DFT results

Task: estimate the r2SCAN meta-GGA result for AgIO3 (space group R3m).
Answer: lowest Γ-point phonon frequency excluding acoustic modes (imaginary reported as negative) -73.70 cm^-1, average ε_∞ 4.065, directionally averaged long-wavelength refractive index 2.016 and birefringence (n_e − n_o) -0.162

Q: What does HSE12s give for As4GaSb3 (space group P-3m1)?
A: The density of states within about 0.2 eV of the Fermi energy is 0.326 states/eV per atom.

Task: estimate the DFT-LDA result for KSeBiS (space group Cm).
Answer: volume per atom 29 Å³ per atom

Q: What does r2SCAN meta-GGA give for V4WRu (space group Cmmm) (-3% biaxial strain in the (001) plane)?
A: The lowest Γ-point phonon frequency excluding acoustic modes (imaginary reported as negative) is 181.9 cm^-1.

Task: estimate the evGW@r²SCAN result for Rb2MgH4 (space group I4/mmm) (on the lattice of Cs2MgH4).
Answer: calculated direct band gap 6.610 eV

Q: What does r2SCAN meta-GGA give for As2Hg3In3PSe3 (space group Cm) (remark: without LO-TO splitting)?
A: The top zone-centre optical mode is 314 cm^-1.

Task: estimate the r2SCAN meta-GGA result for orthorhombic LaYO3 (space group Pnma) (-2.4% biaxial strain in the (001) plane).
Answer: elastic strain energy 13.48 meV/atom and mean biaxial stress (tension positive) -6.051 GPa

Q: What does MACE-MPA-0+D3(BJ) (machine-learned potential) give for As2GeMgO8 (space group C2/m)?
A: The Hill shear modulus is 55.92 GPa, the Hill-averaged Young's modulus is 136.2 GPa, the polycrystalline Poisson's ratio ν (Hill average) is 0.217, the longitudinal sound velocity v_l (polycrystalline) is 5.869 km/s, the polycrystalline shear wave velocity is 3.526 km/s and the Debye characteristic temperature from elastic data is 514.0 K.

Task: estimate the DFT-LDA result for O5Ta2 (space group Pmmn) (uniaxial strain ε = -3% along [010]).
Answer: calculated direct band gap 3.000 eV
When unstrained O5Ta2 (Amm2) is measured, the band gap is 4.0 eV (powder, diffuse reflectance).

Task: estimate the DFT (PBEsol) result for AsCrOSi (space group P4/nmm).
Answer: heat of formation -0.4 eV per atom

Task: estimate the PBEsol+SOC result for NiPt (space group R-3m).
Answer: magnetic moment per atom 0.5 μ_B/atom
Experiment gives NiPt (disordered, Fm-3m) a saturation moment per atom of 0.25 μB (disordered, vibrating sample magnetometer).

Q: What does optPBE-vdW give for Ba4ClHN2 (space group R-3m)?
A: The effective mass of electrons is 0.76 m₀.